Relaxed structures from a DFT study of Fe on Ti's site in TiO2 (I41/amd)

They can include metastable forms and reference structures, such as a clean host or a free molecule. Learned potentials proposed many of the starting structures, and made any amorphous part.

A periodic cell (FeO48Ti23, net moment 6 μB), relaxed in HSE06 with forces of up to 0.12 eV/Å left:
72
Lattice="0 0 9.58 -7.5551 7.5551 0 -9.4438 -1.8888 4.79" pbc="T T T"
Ti -3.766 2.834 1.173
Ti -7.555 6.621 1.185
O -5.675 2.848 1.619
O -9.444 6.596 1.609
O -7.581 2.844 3.167
O -3.838 2.826 3.21
O -11.329 6.633 3.176
O -7.552 6.611 3.165
Ti -5.658 -0.951 3.585
Ti -9.471 2.822 3.607
Ti -5.74 2.842 3.593
Ti -9.437 6.596 3.585
O -9.439 0.944 3.971
O -5.697 0.944 4.016
O -1.839 0.966 3.995
O -13.216 4.721 4.006
O -9.446 4.733 3.989
O -5.685 4.727 4.007
O -9.447 6.622 5.548
O -9.445 -0.981 5.553
O -5.665 -0.948 5.562
O -13.232 2.837 5.563
O -5.679 2.838 5.565
O -9.452 2.869 5.554
Fe -9.443 0.945 5.959
Ti -5.677 0.942 5.963
Ti -1.882 0.944 5.976
Ti -13.221 4.721 5.989
Ti -9.442 4.711 5.977
Ti -5.668 4.727 5.985
O -3.769 0.937 6.41
O -15.106 4.718 6.405
O -11.337 4.737 6.405
O -7.555 4.747 6.399
O -11.379 0.949 6.472
O -7.509 0.943 6.473
O -5.604 0.942 8
O -1.862 0.922 7.957
O -13.221 4.716 7.97
O -9.446 4.71 7.955
O -5.669 4.687 7.966
O -9.444 0.943 8.123
Ti -11.499 0.945 8.403
Ti -7.388 0.944 8.404
Ti -3.705 0.934 8.384
Ti -15.115 4.718 8.376
Ti -11.328 4.725 8.376
Ti -7.562 4.737 8.376
O -7.585 -0.931 8.788
O -11.295 2.818 8.789
O -7.594 2.811 8.785
O -3.736 2.832 8.806
O -11.303 6.604 8.797
O -7.543 6.598 8.779
O -15.11 4.729 10.348
O -11.342 4.715 10.348
O -7.56 4.71 10.34
O -11.404 0.948 10.384
O -7.493 0.941 10.385
O -3.775 0.939 10.355
Ti -7.563 -0.941 10.782
Ti -11.325 2.828 10.782
Ti -7.561 2.833 10.767
Ti -11.33 6.603 10.776
O -5.655 -0.957 11.195
O -9.437 -0.922 11.183
O -9.452 2.821 11.183
O -13.234 2.856 11.195
O -7.548 -0.965 12.748
O -11.339 2.841 12.747
Ti -9.418 -0.931 13.188
Ti -13.231 2.839 13.165

A periodic cell (FeO48Ti23, charge +2, net moment 4 μB), relaxed in DD-RSH-CAM with forces of up to 0.15 eV/Å left:
72
Lattice="0 0 9.58 -7.5551 7.5551 0 -9.4438 -1.8888 4.79" pbc="T T T"
Ti -3.881 2.849 1.114
Ti -7.551 6.621 1.238
O -9.444 6.649 1.629
O -5.686 2.846 1.681
O -7.599 2.777 3.203
O -3.612 2.855 3.177
O -11.323 6.635 3.165
O -7.547 6.6 3.159
Ti -5.658 -0.937 3.584
Ti -5.827 2.814 3.596
Ti -9.515 3.014 3.593
Ti -9.445 6.678 3.594
O -9.523 0.941 3.86
O -5.582 0.96 3.986
O -13.206 4.739 4.013
O -5.662 4.688 4.011
O -9.444 4.775 4.001
O -1.812 0.948 4.062
O -9.434 -0.966 5.514
O -13.278 2.853 5.537
O -9.478 2.853 5.509
O -5.692 -0.92 5.56
O -5.707 2.812 5.566
O -9.459 6.607 5.576
Ti -5.499 0.939 5.948
Fe -9.592 0.938 6
Ti -1.817 0.908 6.008
Ti -13.226 4.727 5.99
Ti -9.454 4.723 6.028
Ti -5.668 4.707 5.987
O -7.558 0.936 6.207
O -3.729 0.948 6.414
O -15.104 4.736 6.425
O -11.344 4.732 6.422
O -7.552 4.703 6.419
O -11.506 0.93 6.523
O -9.38 0.946 7.948
O -5.687 0.937 7.899
O -9.442 4.706 7.95
O -5.664 4.709 7.948
O -1.866 0.954 7.98
O -13.215 4.694 7.96
Ti -3.767 0.919 8.4
Ti -15.093 4.688 8.375
Ti -11.34 4.734 8.385
Ti -7.55 4.672 8.367
Ti -7.523 0.901 8.488
Ti -11.183 0.974 8.511
O -7.523 -0.965 8.812
O -7.538 2.821 8.822
O -3.784 2.838 8.809
O -11.313 6.614 8.799
O -7.542 6.555 8.793
O -11.272 2.856 8.853
O -7.565 0.932 10.344
O -3.853 0.943 10.323
O -11.28 0.953 10.396
O -15.098 4.694 10.351
O -11.36 4.748 10.365
O -7.548 4.714 10.36
Ti -7.532 -1 10.785
Ti -11.355 2.874 10.782
Ti -7.616 2.878 10.763
Ti -11.326 6.613 10.793
O -9.419 -1.029 11.197
O -5.673 -0.956 11.216
O -13.219 2.829 11.202
O -9.443 2.917 11.201
O -7.557 -0.912 12.755
O -11.339 2.833 12.763
Ti -9.425 -1.119 13.163
Ti -13.248 2.87 13.169

A periodic cell (FeO48Ti23, charge +1, net moment 3 μB), relaxed in DD-RSH-CAM with forces of up to 0.20 eV/Å left:
72
Lattice="0 0 9.58 -7.5551 7.5551 0 -9.4438 -1.8888 4.79" pbc="T T T"
Ti -3.771 2.839 1.168
Ti -7.546 6.58 1.179
O -5.67 2.841 1.615
O -9.446 6.579 1.624
O -7.554 6.599 3.148
O -7.57 2.845 3.156
O -3.838 2.83 3.19
O -11.325 6.619 3.165
Ti -9.47 2.808 3.488
Ti -5.658 -0.951 3.588
Ti -5.73 2.836 3.6
Ti -9.439 6.6 3.557
O -5.683 0.94 4.025
O -9.443 0.989 4.015
O -1.853 0.965 3.995
O -13.229 4.721 4.012
O -5.679 4.727 4.013
O -9.45 4.699 4.064
O -9.451 -1.017 5.526
O -13.234 2.836 5.546
O -5.679 2.837 5.548
O -9.444 6.662 5.548
O -5.652 -0.951 5.555
O -9.449 2.853 5.751
Fe -9.436 0.822 5.996
Ti -5.655 0.939 5.965
Ti -1.875 1.011 5.98
Ti -13.23 4.72 5.98
Ti -5.677 4.723 5.972
Ti -9.451 4.888 6.014
O -3.767 0.948 6.416
O -15.105 4.708 6.41
O -11.321 4.693 6.4
O -7.576 4.695 6.395
O -7.509 0.945 6.486
O -11.373 0.971 6.483
O -1.862 0.946 7.944
O -13.216 4.726 7.947
O -5.678 4.697 7.94
O -5.596 0.94 7.986
O -9.449 4.778 7.966
O -9.439 0.895 8.122
Ti -11.511 0.947 8.393
Ti -7.368 0.934 8.402
Ti -3.705 0.937 8.387
Ti -15.113 4.717 8.372
Ti -11.333 4.728 8.379
Ti -7.566 4.722 8.374
O -7.571 -0.934 8.797
O -11.305 2.823 8.798
O -7.586 2.805 8.796
O -3.748 2.835 8.813
O -11.315 6.61 8.81
O -7.531 6.595 8.771
O -3.757 0.941 10.348
O -15.127 4.725 10.341
O -11.349 4.715 10.337
O -7.558 4.704 10.324
O -7.483 0.94 10.373
O -11.408 0.961 10.371
Ti -7.554 -0.951 10.778
Ti -7.521 2.812 10.752
Ti -11.376 2.851 10.764
Ti -11.341 6.612 10.773
O -5.659 -0.958 11.202
O -9.437 -0.905 11.189
O -9.453 2.813 11.204
O -13.239 2.853 11.192
O -7.55 -0.95 12.736
O -11.347 2.849 12.734
Ti -9.416 -0.949 13.168
Ti -13.247 2.841 13.167

A periodic cell (FeO48Ti23, net moment 4 μB), relaxed in DD-RSH-CAM with forces of up to 0.17 eV/Å left:
72
Lattice="0 0 9.58 -7.5551 7.5551 0 -9.4438 -1.8888 4.79" pbc="T T T"
Ti -3.773 2.834 1.179
Ti -7.554 6.615 1.184
O -5.675 2.85 1.632
O -9.445 6.597 1.62
O -7.579 2.844 3.158
O -3.843 2.83 3.206
O -11.328 6.634 3.167
O -7.552 6.61 3.153
Ti -5.658 -0.952 3.587
Ti -9.468 2.826 3.601
Ti -5.738 2.844 3.597
Ti -9.437 6.601 3.586
O -9.441 0.945 3.963
O -5.695 0.944 4.029
O -1.847 0.974 4.009
O -13.217 4.721 4.014
O -9.448 4.743 3.998
O -5.687 4.73 4.019
O -9.442 -0.983 5.533
O -9.451 2.87 5.534
O -9.45 6.622 5.54
O -5.664 -0.949 5.553
O -13.229 2.837 5.553
O -5.678 2.838 5.557
Fe -9.443 0.943 5.947
Ti -5.671 0.941 5.968
Ti -1.88 0.946 5.979
Ti -13.221 4.721 5.986
Ti -9.443 4.717 5.974
Ti -5.666 4.729 5.986
O -3.769 0.933 6.422
O -15.105 4.72 6.414
O -11.338 4.732 6.414
O -7.554 4.744 6.41
O -11.385 0.947 6.487
O -7.503 0.94 6.487
O -1.865 0.925 7.948
O -9.446 4.713 7.942
O -5.6 0.943 7.996
O -13.221 4.718 7.958
O -5.67 4.689 7.957
O -9.444 0.948 8.118
Ti -11.506 0.946 8.407
Ti -7.38 0.943 8.407
Ti -3.706 0.932 8.388
Ti -15.116 4.72 8.376
Ti -11.327 4.723 8.376
Ti -7.562 4.733 8.376
O -7.582 -0.927 8.797
O -11.302 2.815 8.798
O -7.588 2.804 8.799
O -3.74 2.833 8.819
O -11.304 6.602 8.808
O -7.545 6.589 8.789
O -3.775 0.938 10.347
O -15.105 4.728 10.338
O -11.344 4.715 10.338
O -7.555 4.709 10.331
O -11.415 0.948 10.381
O -7.479 0.94 10.382
Ti -7.563 -0.939 10.779
Ti -11.324 2.826 10.779
Ti -7.564 2.831 10.769
Ti -11.333 6.601 10.776
O -5.656 -0.962 11.206
O -9.436 -0.923 11.185
O -9.452 2.819 11.185
O -13.233 2.857 11.206
O -7.549 -0.964 12.736
O -11.339 2.842 12.736
Ti -9.421 -0.935 13.18
Ti -13.231 2.839 13.167
